Calculated properties

When ZrVGe (space group I4/mmm) is calculated with r²SCAN, the ΔHf is -0.76 eV per atom. When Na2GeCl6 (space group Fm-3m) is calculated with HSE, the computed energy gap is 3.01 eV. In experiments on SrFe2O4 (P21/c), the volume is 14.32 Å³/atom (diffraction). We ran r²SCAN+U on SrFe2O4 (space group I-4) and found that its mean atomic volume is 15.9 Å^3/atom. When SrCr2As2 (space group I4/mmm) is calculated with GGA-PBE, the net magnetic moment μ is 0.00 Bohr magnetons per atom. When AgRhS2 (space group R-3m) is calculated with r²SCAN+rVV10, the net magnetic moment μ is 0.00 Bohr magnetons per atom. We ran GGA-PBE on KNaMgTe2 (space group Pbcm) and found that its computed direct band gap is 2.18 eV. When Ti4Nb2HgSn (space group Pmmm) is calculated with r²SCAN, the mean atomic volume is 17.9 Å^3/atom. We ran r²SCAN+rVV10 on RbV2HSe2 (space group P4/mmm) and found that its mean atomic volume is 19.6 Å^3/atom. When Ru3AlSn2 (space group P-3m1) is calculated with r²SCAN, the mean atomic volume is 15.3 Å^3/atom. We ran G0W0 with spin-orbit coupling on BaMgI4 (space group I-4) and found that its computed energy gap is 5.00 eV. When CsFeTiO4 (space group F-43m) is calculated with r²SCAN+U, the crystal density is 3.30 g/cc and the energy above the lowest-energy combination of other phases is 28 meV per atom. As measured, Bi2Se3 (R-3m) has a band gap of 0.27 eV (tetradymite, 298 K). We ran HSE on rhombohedral Bi2Se3 (space group R-3m) and found that its computed direct band gap is 0.88 eV. We ran r²SCAN+U on Mg5CoO6 (space group C2/m) and found that its ΔHf is -2.75 eV per atom. When Ca2CrSiN4 (space group C2) is calculated with r²SCAN+rVV10, the mean atomic volume is 12.4 Å^3/atom. When LiCoP3O9 (space group P212121) is calculated with r²SCAN+U, the computed energy gap is 3.76 eV. When NaNiInF6 (space group P321) is calculated with r²SCAN+U (remark: the magnetic order is undecided), the net magnetic moment μ is 0.07 Bohr magnetons per atom. We ran r²SCAN+rVV10 on P-gold monobromide and found that its modulus of rigidity (G) is 8 GPa and its Young's modulus (Y) is 22 GPa. When CsGaSe2-mC16 is calculated with HSEsol, the ΔHf is -1.12 eV per atom. We ran r²SCAN+rVV10 on Li2AuSb (space group F-43m) and found that its ΔHf is -0.56 eV per atom. We ran r²SCAN+rVV10 on Cu2GaSe2I (space group Cmc21) and found that its net magnetic moment μ is 0.00 Bohr magnetons per atom. We ran r²SCAN on Pd3Zn4 (space group I4/mmm) and found that its net magnetic moment μ is 0.00 Bohr magnetons per atom. When CaY2S4 (space group Pnma) is calculated with HSE, the mean atomic volume is 23.7 Å^3/atom. When Fe3V2O8 (space group R-3m) is calculated with r²SCAN, the net magnetic moment μ is 0.92 Bohr magnetons per atom. We ran r²SCAN on Ce3Y4O12 (space group R3) and found that its crystal density is 5.87 g/cc, its energy above the lowest-energy combination of other phases is 24 meV per atom and its cohesive energy of the solid is 7.06 eV per atom. We ran r²SCAN on UGeSe (space group I4/mmm) and found that its net magnetic moment μ is 0.00 Bohr magnetons per atom. In experiments on AgBr (Fm-3m), the volume is 24.04 Å³/atom (diffraction). We ran HSE on silver(I) bromide (space group P-3m1) (no spin) and found that its mean atomic volume is 29.0 Å^3/atom. We ran r²SCAN+rVV10 on CsLiSnF6 (space group F-43m) and found that its ΔHf is -2.95 eV per atom. As measured, SeBr4 (phase not stated) has a formation enthalpy of -70 kJ/mol, or -0.1451 eV/atom (298.15 K). We ran r²SCAN+rVV10 on SeBr4 (space group I-43m) and found that its ΔHf is -0.15 eV per atom. When Li2C6(CO3) (space group P321) is calculated with r²SCAN+rVV10, the net magnetic moment μ is 0.00 Bohr magnetons per atom. When Mn3B2 (space group P4/mbm) is calculated with GGA-PBE, the crystal density is 7.07 g/cc, the energy above the lowest-energy combination of other phases is 71 meV per atom, the cohesive energy of the solid is 5.21 eV per atom and the DOS at the Fermi level is 0.80 per eV per atom. When rock-salt scandium(II) oxide is calculated with GGA-PBE, the crystal density is 4.53 g/cc, the cohesive energy of the solid is 6.50 eV per atom and the DOS at the Fermi level is 0.47 per eV per atom. We ran HSE on Ra2InO3Cl (space group P4/nmm) and found that its computed energy gap is 2.96 eV.